{"compound": "tetragonal Sr2MgTeO6", "method": "r2SCAN meta-GGA", "E_f [eV atom⁻¹]": -2.55}
{"compound": "CuCrO4", "space_group": "P2_1/c", "method": "r2SCAN+rVV10", "calculated density [g cm⁻³]": 4.21, "E_compound − E_competing phases [meV atom⁻¹]": 6, "cohesion energy [eV atom⁻¹]": 4.69}
{"compound": "K4CdAs2", "space_group": "R-3m", "method": "r2SCAN meta-GGA", "E_f [eV atom⁻¹]": -0.56}
{"compound": "Ga(OH)2F(100) surface", "space_group": "P2_12_12_1", "system": "against: InP", "method": "band alignment (HSE06, as a correction to r2SCAN+rVV10)", "remark": "about 0.6 eV less on a face of like energy", "electron injection barrier from InP at the most stable face (HSE06) [eV]": 0.74, "lowest carrier injection barrier from InP calculated with the HSE06 hybrid functional [eV]": 0.74}
{"compound": "CsRbGaAlSe4", "space_group": "C2", "method": "r2SCAN meta-GGA", "E_f [eV atom⁻¹]": -1.25}
{"compound": "KHf4N5", "space_group": "R-3m", "method": "DFT (PBEsol)", "E_f [eV atom⁻¹]": -1.63}
{"compound": "RaMo6O12", "space_group": "I4/m", "method": "HSE06 hybrid DFT", "magnetic moment per atom [μB per atom]": 0.00}
{"compound": "Sn(SO4)F2(101) surface", "space_group": "P2_1/c", "method": "HSE06, as a correction to r2SCAN+rVV10", "remark": "about 0.7 eV less on a face of like energy", "ionization energy I from DFT-HSE06 [eV]": 11.89, "HSE06 electron affinity of the most stable surface [eV]": 5.92}
{"compound": "Y2Ir12Si7", "space_group": "P-6", "method": "r2SCAN meta-GGA", "mean atomic volume [Å3/atom]": 14.9}
{"compound": "K2Nb3Se6", "space_group": "P6_3/mcm", "method": "DFT (PBEsol)", "calculated density [g cm⁻³]": 5.29, "E_compound − E_competing phases [meV atom⁻¹]": -6, "electronic density of states at the Fermi level N(E_F) [per eV per atom]": 0.42}
{"compound": "Mg15Ti16RuO48", "space_group": "R3", "method": "G0W0 with spin-orbit coupling", "calculated energy gap [eV]": 2.56}
{"compound": "LiZnBe3AsTe3", "space_group": "P3m1", "system": "(11-20) surface", "method": "r2SCAN meta-GGA", "E_surf [J/m^2]": 0.42}
{"compound": "Mg2TiO4", "space_group": "P4122", "measured": "Mg2TiO4 (cubic inverse spinel, Fd-3m): bulk modulus 166 GPa (powder, 300 K, high-pressure XRD)", "method": "r2SCAN meta-GGA", "compression modulus [GPa]": 160}
{"compound": "YZr2O5Cl", "space_group": "P2_1/c", "method": "r2SCAN+rVV10", "E_f [eV atom⁻¹]": -3.69}
{"compound": "ZrCuGa", "space_group": "F-43m", "method": "r2SCAN meta-GGA", "E_f [eV atom⁻¹]": -0.45}
{"compound": "CdZn3Sn4N8", "space_group": "P-4m2", "method": "the RPA on the rivals' mixture (on r2SCAN's orbitals)", "ΔE_RPA relative to the competing phase mixture [meV atom⁻¹]": 66}